ilmenite nickel titanate; TM (remark: doubtful: it includes the strain energy of another functional's geometry); formation energy from the elements: -2.23 eV/atom [expt.: formation enthalpy -1202.4 kJ/mol (298 K)]
V<sub>3</sub>MnIr<sub>4</sub> (Cmmm); PET-OMat-S (machine-learned potential); minimum optical phonon frequency ω<sub>min</sub> at the Γ point (imaginary modes negative): 40.22 cm-1
CaBeAsH (P3m1); DFT-PBEsol; average electron effective mass: 0.63 m0
SnAu (Pm-3m); DFT-HSE06; theoretical band gap: 0.00 eV [expt.: SnAu (B8_1, P63/mmc): band gap 0 eV (a metal, no gap)]
LaY5Bi6 (C2/m), -0.8% uniaxial strain along [100]; DFT-PBEsol; N(E) within ~0.4 eV of E<sub>F</sub>: 0.180 states/eV per atom; ΔE vs. the undeformed cell: 0.366 meV/atom; longitudinal stress in uniaxial tension (+) or compression (−): -0.469 GPa
Rb<sub>2</sub>ScAlF<sub>4</sub>Cl<sub>4</sub> (I4/mmm); DFT-PBEsol; formation energy from the elements: -2.78 eV/atom
Sc<sub>4</sub>NiPd<sub>2</sub>Zn (R-3m); DFT-PBEsol; minimum optical phonon frequency ω<sub>min</sub> at the Γ point (imaginary modes negative): 63.44 cm-1
HfNb3Mo3Al (R3); DFT-PBEsol (remark: doubtful: the average over energy may be far from the value at the Fermi level itself, and can even change the other way); N(E) within ~0.2 eV of E<sub>F</sub>: 0.666 states/eV per atom
PdSe<sub>2</sub>Br<sub>6</sub> (P-1); optB88-vdW; average electron effective mass: 1.35 m0
SrMnZnP (P4/nmm); DFT-r2SCAN; N(E) within ~0.2 eV of E<sub>F</sub>: 0.523 states/eV per atom; spin polarisation of the electronic states near the Fermi level: -19.06 %; largest local magnetic moment (spin contribution): 1.822 Bohr magnetons
Pu<sub>4</sub>LuCo<sub>3</sub> (I4/mcm); SevenNet-0 (machine-learned potential) (remark: doubtful: it relaxed to a cell whose proportions differ from the given one's by over 8%); cell volume per atom: 19.9 Å^3/atom
TeBr3 (Cm); rev-vdW-DF2; cell volume per atom: 33.6 Å^3/atom
Mn<sub>2</sub>Mo (P6<sub>3</sub>/mmc); SevenNet-0 (machine-learned potential); isotropic shear modulus μ (Hill approximation): 44.12 GPa; aggregate Young's modulus Y (VRH): 124.4 GPa; C<sub>11</sub>: 291.3 GPa; C<sub>12</sub>: 189.3 GPa; C<sub>13</sub>: 201.1 GPa; C<sub>33</sub>: 291.4 GPa
kyanite (Al<sub>2</sub>SiO<sub>5</sub>), (100) biaxial strain, ε = -1.2%; DFT-PBEsol; cell volume per atom: 9.1 Å^3/atom [expt.: unstrained Al2SiO5 (P-1): volume 9.17 Å³/atom (298 K, diffraction)]
In4Ga2Se5S (P3m1); r²SCAN+D3(BJ); formation energy from the elements: -0.66 eV/atom
ordered MgSb<sub>0.5</sub>As<sub>1.5</sub> (Cmc2<sub>1</sub>), P = 1.5 GPa; M08-HX; theoretical band gap: 3.12 eV
Ag<sub>2</sub>In<sub>4</sub>BiSbSe<sub>4</sub> (C222); PBE0; theoretical lowest direct band-gap energy E<sub>dir</sub>: 0.502 eV
Hf<sub>3</sub>ScBi<sub>2</sub> (P-4m2); DFT-r2SCAN; density ρ: 11.63 g/cm3; average distance from each atom to its closest neighbor: 3.000 Å; length of lattice vector a: 4.319 Å; c: 7.643 Å; mean distance between the bismuth site and the 9 closest atoms: 3.079 Å
ordered Al<sub>0.5</sub>Ga<sub>0.5</sub>PTe<sub>2</sub>Se<sub>2</sub> (P1), uniaxial strain ∥ [100]: +1%; TASK; theoretical lowest direct band-gap energy E<sub>dir</sub>: 1.524 eV
KMg4As3 (P4/mmm); optPBE-vdW; theoretical lowest direct band-gap energy E<sub>dir</sub>: 1.242 eV
NiIrCu<sub>6</sub> (P4/mmm); DFT-r2SCAN; cell volume per atom: 11.8 Å^3/atom
Cu<sub>2</sub>MnCl<sub>4</sub> (I-4); sX-LDA; directional harmonic mean hole mass ⟨1/m<sub>h</sub>*⟩⁻¹: 1.199 m0; largest local magnetic moment (spin contribution): 4.686 Bohr magnetons
In<sub>6</sub>GaAs<sub>6</sub>Sb (R3m); PET-OMAD-S (machine-learned potential); bulk modulus B: 52 GPa
Cr (Im-3m), +6.75% shear strain between [001] and [110]; optPBE-vdW; N(E) within ~0.2 eV of E<sub>F</sub>: 0.745 states/eV per atom; average v<sub>F</sub>: 5.121 10⁵ m/s; ΔE vs. the undeformed cell: 15.88 meV/atom; shearing stress: 6.586 GPa
Ruddlesden–Popper Sr<sub>3</sub>V<sub>2</sub>O<sub>7</sub>, uniaxial strain ∥ [100]: +3.6%; WC; magnetic moment: 0.12 μB/atom
Sc2H2FBr3 (P3m1), +4.5% shear strain between [11-20] and [0001]; PET-MAD-S 1.6+D3(BJ) (machine-learned potential); ΔE vs. the undeformed cell: 0.942 meV/atom; shearing stress: 0.407 GPa
Fe<sub>4</sub>CoIn<sub>2</sub> (R-3m), uniaxial strain ∥ [0001]: +1.5%; DFT-PBEsol; mean transverse strain ε<sub>trans</sub>: -0.404 %
TaMoCo4Al2 (P4/mmm), -0.75% biaxial strain in the (001) plane; MACE-MPA-0 (machine-learned potential); cell volume per atom: 12.8 Å^3/atom
Ba2CaS3 (P-3m1); DFT-HSE06; cell volume per atom: 29.4 Å^3/atom
CuAlBr4 (I-4); AM05; isotropic shear modulus μ (Hill approximation): 6.15 GPa; aggregate Young's modulus Y (VRH): 14.74 GPa; C<sub>11</sub>: 13.65 GPa; C<sub>12</sub>: 1.25 GPa; C<sub>13</sub>: 8.00 GPa
Pt<sub>3</sub>Mn<sub>4</sub> (R3), P = 10 GPa; DFT-HSE06 (remark: not the ground state); theoretical band gap: 0.00 eV
VRh (P4/mmm), at 12 GPa; DFT-HSE06; cell volume per atom: 12.6 Å^3/atom [expt.: VRh (P4/mmm) at ambient pressure: volume 13.58 Å³/atom (diffraction)]